compound & symmetry & case & method & remark & largest spin moment on one atom [μB] & experiment \\
\hline
trigonal GaAlN$_2$ & P3m1 & carbon atom occupying a nitrogen lattice site (site 5 of 6), with 5.56% carbon & DFT-PBE & - & 0.247 & - \\
monoclinic KCrO$_2$ & C2/m & - & DFT-PBE & - & 2.389 & - \\
YScGaN3 & P3m1 & C substituting for N (next to 3 Ga and 3 Sc), 1 in 12 & mBJ & - & 0.346 & - \\
CeCu₂Ge₂ & I4/mmm & - & DFT-PBEsol & - & 0.393 & ordered moment 1.04 μB (tetragonal, single crystal, for Ce, 1.5 K, neutron diffraction) \\
LiCoF4 & P21/c & neutral F vacancy (3-fold site), 36-atom cell & DFT-PBE & not the ground state & 2.903 & - \\
monoclinic DyNbO$_4$ & P2/c & - & DFT-PBEsol & - & 4.860 & - \\
trigonal CdMnTe$_2$(11$\bar{2}$0) slab & P3m1 & 9.0 Å thick film & PBE+U & not the ground state & 4.494 & - \\
VNbO4 & I41md & (110) surface, 4.7 Å film & r²SCAN+rVV10 & - & 1.452 & - \\
monoclinic Cd$_2$Mn$_3$Te$_5$ & Cm & - & WC & not the ground state & 4.737 & - \\
tetragonal NdOI & P4/nmm & - & DFT-HSE06 & - & 2.834 & - \\
rhombohedral NiBr$_2$ & R$\bar{3}$m & 2D form, 1 layer thick & DFT (LDA) & - & 1.308 & - \\
1T-Li$_2$MnO$_2$(0001) slab & - & 15.7 Å thick film & DFT-PBE & - & 4.328 & - \\
B1 GdN & - & - & DFT (LDA) & - & 6.952 & GdN (Fm-3m): ordered moment 7 μB (film, 79.4 nm, for Gd, SQUID saturation magnetisation) \\
Mn2TeSe & R-3m & - & DFT-PBEsol & - & 3.883 & - \\
diamond-cubic Ge & - & neutral native germanium interstitial, calculated in a cell of 32 atoms & AM05 & - & 0.000 & - \\
monoclinic Li$_6$GeMoO$_8$ & P2 & fluorine atom occupying an oxygen lattice site (next to 5 Li and 1 Mo), with 6.25% fluorine & DFT-PBE & doubtful & 0.406 & - \\
spinel CdCr$_2$S$_4$ & - & - & DFT-HSE06 & - & 3.107 & ordered moment 3 μB (normal cubic spinel, single crystal, for Cr, 2 K, SQUID magnetometry) \\
NaCl-type GdS(110) slab & - & 9.8 Å thick film & DFT-PBEsol & not the ground state & 6.843 & - \\
Ge3Si3N8 & Pm & neutral N vacancy (site 2 of 8), 28-atom cell & DFT-PBE & - & 0.133 & - \\
diamond cubic Si & Fd$\bar{3}$m & neutral single vacancy, calculated in a cell of 32 atoms & DFT-r2SCAN & - & 0.138 & - \\
monoclinic GeSi$_2$N$_4$ & P2$_1$/m & neutral germanium monovacancy, calculated in a cell of 28 atoms & DFT-PBE & doubtful & 0.580 & - \\
CoC2N2S2 & C2/m & - & r²SCANh & - & 0.866 & ordered moment 3.02 μB (for Co, 1.5 K, neutron powder diffraction) \\
orthorhombic MgFeF$_4$ & Cmmm & - & DFT-PBE & - & 3.685 & - \\
tetragonal FeIn$_2$S$_4$ & I4$_1$/amd & - & HSE03 & - & 3.350 & - \\
beta-K$_2$CO$_3$ & C2/c & neutral interstitial copper atom, calculated in a cell of 36 atoms & r²SCAN+D4 & doubtful: the result may have an error that comes from the set-up or the analysis & 0.115 & - \\
BaSrMn2O6 & P-6m2 & - & DFT-PBEsol & not the ground state & 2.392 & - \\
HfZr3O8 & P-4m2 & Nb substituting for Zr (site 2 of 2), 1 in 12 & DFT-PBEsol & doubtful & 0.429 & - \\
LiMnVO4 & Cmcm & - & DFT (LDA) & not the ground state & 3.928 & - \\
TiAlO₃ & R3c & - & DFT-HSE06 & - & 0.703 & - \\
monoclinic Sc$_9$Al$_6$CN$_{14}$ & C2/m & - & r²SCANh & doubtful & 0.160 & - \\
Tl2VCS & P-6m2 & (11-20) surface, 5.2 Å film & DFT-r2SCAN & - & 0.927 & - \\
cubic ZrNi$_5$ & F$\bar{4}$3m & cobalt atom occupying a nickel lattice site (16-fold site), on 1 of 20 sublattice sites & DFT (LDA) & - & 1.512 & - \\